First-principles data

monoclinic GeSi₃O₈ (C2) | DFT (PBEsol) | calculated largest energy gap near the Fermi level 4.779 eV | calculated HOMO-LUMO gap 4.779 eV
monoclinic In₄Al₂As₅Sb (Cm), neutral V_As center (site 4 of 5), supercell of 36 atoms | DFT (r2SCAN) | calculated largest energy gap near the Fermi level 0.478 eV | calculated HOMO-LUMO gap 0.000 eV
Sn4S7Se (Pm), neutral S vacancy (site 7 of 7), 24-atom cell | PBE+D3 | calculated largest energy gap near the Fermi level 0.421 eV | calculated HOMO-LUMO gap 0.421 eV
HfSnS4 (P-3m1), Sb substituting for Hf, 11.1% Sb | hybrid DFT (HSE06) | calculated largest energy gap near the Fermi level 0.683 eV | calculated HOMO-LUMO gap 0.000 eV | total magnetization of the cell 0.989 μB | maximum atom-resolved spin moment 0.152 μB
tetragonal MgZnO₂ (P4/mmm), Al_Mg center, 1 of 8 replaced | SCAN | calculated largest energy gap near the Fermi level 2.094 eV | calculated HOMO-LUMO gap 0.000 eV; vs experiment: Mg0.5Zn0.5O (alloy): band gap = 4.5 eV (film)
cubic strontium zirconate (Pm3̄m) | hybrid DFT (HSE06) | calculated largest energy gap near the Fermi level 4.834 eV | calculated HOMO-LUMO gap 4.834 eV
rhombohedral VCoNiSi₃ (R3m), neutral v_V center, supercell of 24 atoms | DFT (PBE) | calculated largest energy gap near the Fermi level 0.250 eV | calculated HOMO-LUMO gap 0.000 eV
tetragonal Zn₂HgSeTe₂ (I4̄m2), Li_Hg center, 1 of 5 replaced | DFT (PBEsol) | calculated largest energy gap near the Fermi level 0.521 eV | calculated HOMO-LUMO gap 0.000 eV
ZrP2O7 (Pa-3), Cl substituting for O (next to 2 P), 1 in 28 | LAK | calculated largest energy gap near the Fermi level 2.785 eV | calculated HOMO-LUMO gap 1.568 eV
Ga4SeS3 (P3m1) | PBE+D3(BJ) | calculated largest energy gap near the Fermi level 1.391 eV | calculated HOMO-LUMO gap 1.391 eV
Hf3ZrO8 (Amm2), La substituting for Hf (site 2 of 2), 1 in 6 | HSEsol | calculated largest energy gap near the Fermi level 4.270 eV | calculated HOMO-LUMO gap 1.155 eV | total magnetization of the cell 1 μB | maximum atom-resolved spin moment 0.520 μB
MoSSe (P63mc) | HSE03 | calculated largest energy gap near the Fermi level 1.032 eV | calculated HOMO-LUMO gap 1.032 eV; vs experiment: MoSSe (P3m1): optical gap = 1.78 eV (film, 1 layer, 0 K, photoluminescence of the neutral exciton)